Measurements on TaNO (C2/m) find a = 12.931, b = 3.874, c = 6.698 Å (powder X-ray diffraction, on the paper's own axes). Within r2SCAN meta-GGA, TaNO (space group C2/m) (+1.6% biaxial strain in the (001) plane) is found to have an a-axis lattice constant of 13.30 Å, a cell parameter along the b axis of 3.926 Å, a unit cell dimension c of 6.688 Å, a density ρ of 8.443 g/cc, an average nearest-neighbor distance ⟨d_NN⟩ of 1.959 Å and a min. O–1NN distance of 1.916 Å.

Within rev-vdW-DF2, monoclinic TiTaHf2Si4 (space group Pm) is found to have a D(E) averaged from about 0.2 eV below to about 0.2 eV above E_F of 0.416 states/eV per atom.

Within HSE06 hybrid DFT, Mg2GaVP4 (space group I-4) is found to have a calculated minimum direct band gap of 1.299 eV.

cubic TaPb2LaO6 (space group Fm-3m) was studied in DFT (PBEsol), where its calculated energy band gap equals 1.6 eV.

BZrN2Cl (space group I-4m2) was studied in r2SCAN meta-GGA, where its V/N equals 14 Å³/atom.

Within DFT (PBE), monoclinic Ni2DyK4Se6 (space group C2) is found to have an E_f of -1.1 eV per atom.

hexagonal Rh6NbGe6 (space group P6/mmm) was studied in RPBE, where its D(E) averaged from about 0.4 eV below to about 0.4 eV above E_F equals 0.470 states/eV per atom.

monoclinic ordered Mg0.5Cd0.5GeO2 (space group Pm) (in the unit cell of MgCdSn2O4) was studied in r2SCAN meta-GGA, where its average nearest-neighbor distance ⟨d_NN⟩ equals 2.004 Å and its average distance from the Ge site to its 4 nearest neighbors equals 2.032 Å.